At the hybrid DFT (HSE06) level, Pb₅Ni₆Y₃ (Immm) shows a computed band gap of 0.00 eV.

At the hybrid DFT (HSE06) level, Sc₂GeO₅ (C2/c) shows a computed band gap of 6.12 eV.

At the an optimally tuned hybrid with spin-orbit coupling level, Y3ScO6 (Ia-3) shows a computed band gap of 6.19 eV.

According to hybrid DFT (HSE06), Zn₂AgBO₄ (I4̄) has a computed band gap of 2.02 eV.

According to DD-RSH-CAM with spin-orbit coupling, La₂C₃N₆ (C2/m) has a computed band gap of 4.75 eV.

According to r2SCAN+rVV10, Ba3ScSb3 (P21/c) has a computed band gap of 1.29 eV.

According to G0W0 with spin-orbit coupling, InNaCl₄ (C2/m) has a computed band gap of 6.03 eV.

According to DD-r2SCANH with spin-orbit coupling, VCu₂RbS₄ (Ama2) has a computed band gap of 2.55 eV. Experiment gives it a band gap of 1.45 eV (optical measurement).

At the HSE06+D3 level, tetragonal GaAgS₂ shows a computed band gap of 2.36 eV. Measurements on it find a band gap of 2.55 eV (chalcopyrite).

According to hybrid DFT (HSE06), BiYBa₂O₆ (C2/m) has a computed band gap of 3.71 eV.

According to r2SCAN+rVV10, LiRb₂SbCl₆ (Fm3̄m) has a computed band gap of 3.23 eV.

According to DFT (r2SCAN), OsCa₁₆Si₇O₃₂ (Cm) has a computed band gap of 0.95 eV.

According to hybrid DFT (HSE06), NbLaN₂ (R3̄m) has a computed band gap of 0.00 eV.

At the r2SCAN+rVV10 level, La5Mo2O12 (C2/m) shows a computed band gap of 0.24 eV.

According to hybrid DFT (HSE06), Li₃SbS₄ (Pmn2₁) has a computed band gap of 3.35 eV.

At the r2SCAN+rVV10 level, Ta₂HfC (Cmmm) shows a computed band gap of 0.00 eV.

According to r2SCANh, Sn₄CuSr₂₃O₃₂ (P2/m) has a computed band gap of 2.04 eV.

According to hybrid DFT (HSE06), Ti₂Pb₃O₇ (I4/mmm) has a computed band gap of 2.59 eV.

According to hybrid DFT (HSE06), SrLiBS₃ (Pnma) has a computed band gap of 3.40 eV.

According to an optimally tuned hybrid, K2NiF4-type Ca₂SiO₄ has a computed band gap of 7.37 eV.

According to hybrid DFT (HSE06), Mg3Al2Se6 (R3) has a computed band gap of 3.16 eV.

At the hybrid DFT (HSE06) level, RhIn₇Se₂₀ (P1) shows a computed band gap of 1.66 eV.

At the HSE06+D3 level, Ga₄SiSb₂Te (I4̄2m) shows a computed band gap of 1.09 eV.

At the r2SCANh level, Be₁₅VSi₁₆As₃₂ (I4̄) shows a computed band gap of 0.77 eV.

According to hybrid DFT (HSE06), AlInO₂ (Pbca) has a computed band gap of 1.18 eV.

According to hybrid DFT (HSE06), lead fluorapatite (Pb₅P₃O₁₂F) has a computed band gap of 5.05 eV.

At the hybrid DFT (HSE06) level, SnHgAg₂Te₃S (Cm) shows a computed band gap of 0.41 eV.

At the r2SCAN+rVV10 level, Zr3AlO (Pm-3m) shows a computed band gap of 0.00 eV.

At the an optimally tuned hybrid level, BeCaO₂ (I4̄2d) shows a computed band gap of 7.98 eV.

According to DD-RSH-CAM with spin-orbit coupling, Ag2Ga2Te3S (C2) has a computed band gap of 1.58 eV.

According to hybrid DFT (HSE06), SnAuCsSe₃ (C2/m) has a computed band gap of 1.86 eV.

At the HSE06+D3 level, AlAgP₂Se₆ (C2) shows a computed band gap of 2.05 eV. Experiment gives AlAgP2Se6 (monoclinic) a band gap of 2.42 eV.